Calculated properties

Compound & Space group & Case & lab value & Theory & Remark & Result \\
\hline
ordered Mg$_{0.75}$Cd$_{0.25}$Se & P$\bar{4}$3m & - & - & HSE06 & - & theoretical largest eigenvalue gap in the neighborhood of the Fermi level 3.003 eV; theoretical energy separation between the highest filled and lowest empty states 3.003 eV \\
ZnInGeN3 & P21 & neutral Zn vacancy, 36-atom cell & - & r²SCAN & - & theoretical largest eigenvalue gap in the neighborhood of the Fermi level 0.367 eV; theoretical energy separation between the highest filled and lowest empty states 0.321 eV \\
CuC2N3 & Cmcm & Sc substituting for Cu, 16.7% Sc & - & LDA & - & theoretical largest eigenvalue gap in the neighborhood of the Fermi level 0.863 eV; theoretical energy separation between the highest filled and lowest empty states 0.000 eV \\
beta-CuCNS & R3m & $\mathrm{Te_{S}}$, 1 out of 8 & undoped CuCNS (beta, hexagonal (rhombohedral), R3m): band gap = 3.6 eV (powder, UV-visible absorption) & optB88-vdW & - & theoretical largest eigenvalue gap in the neighborhood of the Fermi level 2.189 eV; theoretical energy separation between the highest filled and lowest empty states 2.189 eV \\
cubic ZnO$_{2}$ & - & - & ZnO2 (Pa-3): band gap = 4.6 eV (nanostructure, optical absorption) & r2SCAN+rVV10 & - & theoretical largest eigenvalue gap in the neighborhood of the Fermi level 2.849 eV; theoretical energy separation between the highest filled and lowest empty states 2.849 eV \\
Zn2SnSe4 & I-42m & neutral Se vacancy, 35-atom cell & - & HSE06 & - & theoretical largest eigenvalue gap in the neighborhood of the Fermi level 1.951 eV; theoretical energy separation between the highest filled and lowest empty states 1.951 eV \\
Ca$_{2}$CdI$_{6}$ & P$\bar{3}$1m & - & - & MGGAC & - & theoretical largest eigenvalue gap in the neighborhood of the Fermi level 3.555 eV; theoretical energy separation between the highest filled and lowest empty states 3.555 eV \\
Bi$_{2}$Te$_{3}$ & - & neutral $\mathrm{V_{Bi}}$ (6-fold site) in a sheet, 30-atom supercell & - & MS1 & - & theoretical largest eigenvalue gap in the neighborhood of the Fermi level 0.751 eV; theoretical energy separation between the highest filled and lowest empty states 0.000 eV \\
BaMnS$_{2}$O$_{8}$ & R$\bar{3}$ & - & - & HSEsol & - & theoretical largest eigenvalue gap in the neighborhood of the Fermi level 6.166 eV; theoretical energy separation between the highest filled and lowest empty states 6.166 eV; largest single-site spin moment (m$_{max}$) 4.505 μ_B \\
beta-MoSi$_{2}$ & P6$_{2}$22 & - & - & HSE12s & - & theoretical largest eigenvalue gap in the neighborhood of the Fermi level 0.512 eV; theoretical energy separation between the highest filled and lowest empty states 0.512 eV \\
Ca$_{2}$BiSbO$_{6}$ & R$\bar{3}$ & - & - & HSE06 & - & theoretical largest eigenvalue gap in the neighborhood of the Fermi level 3.671 eV; theoretical energy separation between the highest filled and lowest empty states 3.671 eV \\
rutile GeO2 & P42/mnm & Sn substituting for Ge, 1 in 16 & undoped GeO2 (rutile, P42/mnm): band gap = 4.68 eV (10 K, optical absorption) & LDA (VWN) & - & theoretical largest eigenvalue gap in the neighborhood of the Fermi level 1.586 eV; theoretical energy separation between the highest filled and lowest empty states 1.586 eV \\
Zr$_{3}$GeO$_{8}$ & I$\bar{4}$2m & $\mathrm{C_{O}}$ (4-fold site), 1 out of 16 & - & RS-DDH & - & theoretical largest eigenvalue gap in the neighborhood of the Fermi level 3.067 eV; theoretical energy separation between the highest filled and lowest empty states 3.067 eV; net magnetic moment of the simulation cell (spin only) 2 μ_B; largest single-site spin moment (m$_{max}$) 0.776 μ_B \\
Sr$_{2}$SnO$_{4}$ & P4$_{2}$/ncm & $\mathrm{Au_{Sn}}$, 1 out of 4 & undoped Sr2SnO4 (Cmce): optical gap = 4.6 eV (roughly, at an unstated temperature, by optical absorption) & AM05 & doubtful: the moment doesn't fit the electron count, so bands are partly filled on this k-mesh & theoretical largest eigenvalue gap in the neighborhood of the Fermi level 0.598 eV; theoretical energy separation between the highest filled and lowest empty states 0.000 eV \\
NbGaF$_{6}$ & P312 & - & - & HSE06 & - & theoretical largest eigenvalue gap in the neighborhood of the Fermi level 4.897 eV; theoretical energy separation between the highest filled and lowest empty states 4.897 eV \\
Sr$_{2}$PdTeO$_{6}$ & C2/m & $\mathrm{Se_{Te}}$, 25% Se substitution & - & HSE06 & - & theoretical largest eigenvalue gap in the neighborhood of the Fermi level 2.870 eV; theoretical energy separation between the highest filled and lowest empty states 2.870 eV \\